DFT results

r²SCAN gives Cd1 Fe1 S2 [R$\bar{3}$m] a largest atomic moment of 3.43 μB, a magnetisation of 0.00 T and a lead of parallel spins over the best other order of -103 meV per magnetic atom.
HSEsol gives Li3LuO3 [R-3] a computed least direct gap of 6.29 eV, a density of 5.64 g/cm³ and an energy above competing phases of 40 meV/atom.
r²SCAN+rVV10 predicts that Na1 Nb1 O8 V2 [Pmn2$_{1}$] has a computed least direct gap of 2.42 eV.
PBE predicts that Cl3 Rb1 Ti1 [P$\bar{6}$m2] has a volume of 27.0 Å³/atom.
When Cl3 Co1 Rb1 (P63/mmc) is measured, the Néel temperature is 28 K (by Mössbauer spectroscopy). r²SCAN linear response, Monte Carlo gives Cl3 Co1 Rb1 [P4/mmm] a Néel temperature by linear response of 338 K.
PBEsol gives B2 C2 Mg1 [Pnnm] a mean linear thermal expansion at 300 K in the full quasi-harmonic approximation by PBEsol of 7.8 10⁻⁶/K and a share of the other modes' expansion at 300 K that stiffening modes cancel, by PBEsol of 0.0 %.
PBE predicts that YWC2 [Pnma] has a density of 9.43 g/cm³, an energy above competing phases of -17 meV/atom, a cohesive energy of 7.37 eV/atom and a states at Fermi level of 0.31 per eV per atom.
r²SCAN gives F8 Lu1 Np1 [P422] an energy of formation of -3.86 eV/atom.
r²SCAN gives Fe1 Na2 S4 Sn1 [I$\bar{4}$] a largest atomic moment of 3.32 μB, a magnetisation of 0.23 T and a lead of parallel spins over the best other order of 4 meV per magnetic atom.
Experiment gives O4 Sb1 Ta1 (Pna21) a band gap of 3.7 eV (powder, diffuse reflectance). r²SCAN gives O4 Sb1 Ta1 [Pnna] a computed least direct gap of 3.49 eV.
Measurements on Cs1 F4 Ti1 (P4/nmm) find a volume of 16.91 Å³/atom (diffraction). r²SCAN+U predicts that Cs1 F4 Ti1 [P4/mmm] has a volume of 17.8 Å³/atom.
r²SCAN predicts that Hf2 Li1 P1 Te2 [P$\bar{3}$m1] has a volume of 22.2 Å³/atom.
r²SCAN+D4 gives 2H-WTe$_{2}$ a volume of 28.4 Å³/atom.
r²SCAN predicts that Mg1 S2 V1 [R$\bar{3}$m] has a largest atomic moment of 2.39 μB, a magnetisation of 0.00 T and a lead of parallel spins over the best other order of -108 meV per magnetic atom.
r²SCAN predicts that RaMn3O6 [Cmcm] has a volume of 14.2 Å³/atom.
PBE predicts that rock-salt RbBr has a net moment of 0.00 μB/atom.
r²SCAN+U predicts that CoCrVO7 [P1] has a largest atomic moment of 2.94 μB, a magnetisation of 0.00 T and a lead of parallel spins over the best other order of -8 meV per magnetic atom.
r²SCAN predicts that Ge2 Mn1 Ru1 Sr2 [P4/nmm] has a net moment of 0.00 μB/atom.
r²SCAN predicts that As4 Ca1 Rh6 [P$\bar{6}$m2] has a density of 9.31 g/cm³, a cohesive energy of 4.91 eV/atom and a states at Fermi level of 0.47 per eV per atom.
r²SCAN gives Fe2 H9 Zr3 [P2/m] a density of 5.73 g/cm³, a cohesive energy of 3.70 eV/atom and a states at Fermi level of 0.181 per eV per atom.
In experiments on NdScO3 (Pnma), the volume is 12.91 Å³/atom (diffraction). r²SCAN gives NdScO3 [Cmcm] a volume of 12.7 Å³/atom.
When Au1 Lu1 (Pm-3m) is measured, the volume is 21.35 Å³/atom (diffraction). PBE gives Au1 Lu1 [Cmcm] a volume of 22.8 Å³/atom.
r²SCAN predicts that O6 Pb2 Tc1 Ti1 [Pma2] has a net moment of 0.00 μB/atom.
r²SCAN gives Au1 Li3 Na2 Sb2 [P6$_{3}$/mmc] a net moment of 0.00 μB/atom.
PBE+U predicts that LiFe2F7 [C2/c] has an energy of formation of -2.75 eV/atom.
r²SCAN predicts that Ba2 Fe2 O5 [R$\bar{3}$m] has an energy of formation of -2.27 eV/atom.
PBE gives Ge1 La1 Pt1 [P6$_{3}$/mmc] a density of 9.69 g/cm³, an energy above competing phases of 27 meV/atom, a cohesive energy of 5.57 eV/atom and a states at Fermi level of 1.09 per eV per atom.
r²SCAN predicts that Li13Ni2N5 [P6/mmm] has a net moment of 0.10 μB/atom.
r²SCAN predicts that Sc2CuAl3 [R-3m] has an energy of formation of -0.52 eV/atom.
r²SCAN predicts that La2ZnAs4 [P-4m2] has a density of 6.36 g/cm³, an energy above competing phases of 63 meV/atom, a cohesive energy of 4.06 eV/atom and a states at Fermi level of 0.26 per eV per atom.
r²SCAN gives La1 Os2 P2 [I4/mmm] a density of 10.71 g/cm³, an energy above competing phases of 32 meV/atom, a cohesive energy of 6.27 eV/atom and a states at Fermi level of 0.56 per eV per atom.
r²SCAN+U gives NaLiFe2O4 [P4122] a largest atomic moment of 3.98 μB, a magnetisation of 0.00 T and a lead of parallel spins over the best other order of -1 meV per magnetic atom.